* Sn2GeSi (P-4m2): HSE06 (remark: doubtful: the step to a band edge, which was taken from another method's bands, may not hold here) computed smallest direct gap 0.671 eV
* BiSbTe3 (Cc, #9): HSE06@PBE computed smallest direct gap 0.917 eV
* perovskite MgGeO3 (Pnma), -0.5% biaxial strain in the (001) plane: HSE06@PBE computed smallest direct gap 4.764 eV [measured: unstrained MgGeO3 (Pbca): optical gap 5.68 eV (polycrystal, 295 K, diffuse reflectance)]
* GeS, free-standing 2D crystal, -3% biaxial strain in its plane: LDA (VWN) computed smallest direct gap 1.580 eV
* wurtzite ZnSe (P6_3mc, #186): HSE06@PBE computed smallest direct gap 2.337 eV [measured: band gap 2.8 eV (wurtzite, 0 K, direct)]
* ordered Sc0.5In0.5N (P3m1, #156), -3% biaxial strain in the (0001) plane, other dimensions held: GW (G0W0@PBE) computed smallest direct gap 2.407 eV
* KLaTi2O6 (Amm2): GW (G0W0@PBE) computed smallest direct gap 3.605 eV
* PbZnTe2 (I4/mcm): MS2 (remark: doubtful: the gap is so narrow that the bands may be crossed or inverted) computed smallest direct gap 0.110 eV
* bixbyite Al2O3: HSE06@PBE computed smallest direct gap 7.361 eV [measured: Al2O3 (corundum (alpha), R-3c): optical gap 8.8 eV (300 K, optical spectroscopy)]
* ordered Sn0.5Ge0.5O2 (Cmmm, #65): GW (G0W0@PBE) computed smallest direct gap 2.661 eV
* Al2InGa3As6 (P31m): HSE06@PBE computed smallest direct gap 1.160 eV
* Sb2AsPSe8, sheet: HSE06@PBE computed smallest direct gap 1.145 eV
* In7AlP2As6 (Pm), at 6 GPa: HSE03 computed smallest direct gap 1.051 eV
* BaLaGaO4 (I4mm), -1.5% uniaxial strain along [001]: HSE06@PBE computed smallest direct gap 5.122 eV
* ordered Hf0.5Ti0.5O2 (Pc, #7): PBEsol computed smallest direct gap 3.364 eV
* β-MoSi2 (P6_222, #180): r2SCAN0 computed smallest direct gap 1.960 eV